crystal, symmetry, system, experimental value, method, remark, result
CaMnO3, Pnma, -, formation enthalpy = -1238 kJ/mol (powder), r2SCAN+U, -, formation enthalpy -2.5 eV atom⁻¹
TiP3N6, P2_1/c, -, -, r2SCAN+rVV10, -, formation enthalpy -0.8 eV atom⁻¹
Fe5BeB2, I4/mcm, -, -, r2SCAN meta-GGA, -, shear modulus G 144 GPa; modulus of elasticity 349 GPa
GaNbO2, P2_1, -, -, r2SCAN meta-GGA, the magnetic order is undecided, max. atomic moment 0.17 μ_B; saturation magnetization 0.02 T; unsigned degree of spin polarisation at EF 22 %
BiCrO3, Ima2, -, -, r2SCAN+U, -, formation enthalpy -1.9 eV atom⁻¹
RbBi2VO6, Cc, -, -, G0W0 with spin-orbit coupling, -, calculated energy band gap 4.5 eV
Ag3F8, P2_1/c, (10-1) face, -, r2SCAN meta-GGA, -, E_surf 0.3 J m⁻²
AlSbSiO6, P3, -, -, r2SCAN meta-GGA, -, magnetic moment 0.0 μB/atom
Bi2Se2S, Pnma, -, -, r2SCAN+rVV10, -, incompressibility 30 GPa
MgFeAg2, I4/mmm, -, -, r2SCAN meta-GGA, -, cell volume per atom 16 Å^3/atom
GeV2O7, P2_1/c, -, -, r2SCAN+rVV10, -, cell volume per atom 12 Å^3/atom
CuIrO2, Pmmm, -, -, r2SCAN meta-GGA, -, crystal density 10.43 g/cc; energy above the lowest-energy combination of other phases 146 meV atom⁻¹; cohesion energy 4.77 eV atom⁻¹; density of states at the Fermi level 0.30 per eV per atom
Co3ZnGa3, Ia-3d, -, -, r2SCAN meta-GGA, -, crystal density 8.35 g/cc; energy above the lowest-energy combination of other phases 49 meV atom⁻¹; cohesion energy 3.57 eV atom⁻¹; density of states at the Fermi level 0.59 per eV per atom
Y7Zn2H10, I4/mmm, (105) face, -, r2SCAN meta-GGA, -, E_surf 1.1 J m⁻²
ZrTaN3, P6/mmm, -, -, r2SCAN meta-GGA, -, formation enthalpy -1.3 eV atom⁻¹
Co2MnSiO6, Pna21, -, -, r2SCAN+U, -, magnetic moment 0.0 μB/atom